Simulation summary

Compound	Symmetry	Functional	Theoretical band gap [eV]	measured
hexagonal NaTaTe2	P6_3/mmc	DFT (r2SCAN)	0.6	-
orthorhombic K2AgP	Cmcm	r2SCAN+rVV10	1.4	-
cubic Li3AgCl4	P-43m	DD-RSH-CAM with spin-orbit coupling	7.5	-
orthorhombic thallium calcium bromide (TlCaBr3)	Cmcm	r2SCAN+rVV10	4.0	-
monoclinic W2O3Se5	Cc	hybrid DFT (HSE06)	2.1	-
cubic lithium tungstate (Li2WO4)	Fd-3m	DD-r2SCANH with spin-orbit coupling	8.0	Li2WO4 (R-3): optical gap = 4.1 eV (direct-transition Tauc fit, Kubelka-Munk Tauc plot)
4H-zinc sulfide	-	r2SCAN+rVV10	2.7	band gap = 3.85 eV (4H)
rhombohedral silver orthoborate (Ag3BO3)	R32	r2SCAN+rVV10	0.0	-
monoclinic KSc2F7	C2/m	r2SCAN+rVV10	6.7	-
monoclinic RbNaZnO2	C2/c	hybrid DFT (HSE06)	3.4	-
orthorhombic lithium aluminum selenide (LiAlSe2)	Pna2_1	DFT (r2SCAN)	3.8	band gap = 3.6 eV (powder, optical band gap)
NaBaP7	P21/m	hybrid DFT (HSE06)	2.3	-
orthorhombic germanium monosulfide	Pnma	HSE06+D3	1.8	band gap = 1.65 eV
Be2TeSe	P-4m2	hybrid DFT (HSE06)	2.6	-
orthorhombic cesium nitrite (CsNO2)	Cmcm	r2SCAN+rVV10	2.6	-
B20 RuGe	P2_13	DFT (r2SCAN)	0.2	band gap = 0.15 eV (B20 cubic, ceramic, electrical resistivity)
orthorhombic Ba2Sr(O2)3	Immm	hybrid DFT (HSE06)	4.0	-
cubic RbMgInF6	F-43m	DFT (r2SCAN)	6.2	-
CsPaO3	Pm-3m	hybrid DFT (HSE06)	4.8	-
cubic rubidium hydride (RbH)	Pm-3m	DFT (r2SCAN)	2.9	RbH (Fm-3m): band gap = 4.91 eV (powder, optical transmission)
trigonal VO(BO3)	P3	DD-r2SCANH	6.7	-
cubic ScSBr	F-43m	DFT (PBEsol)	1.9	-
monoclinic LuPt2Si2	C2/m	DFT (PBEsol)	0.0	-
rhombohedral SnBO3	R-3	hybrid DFT (HSE06)	4.0	-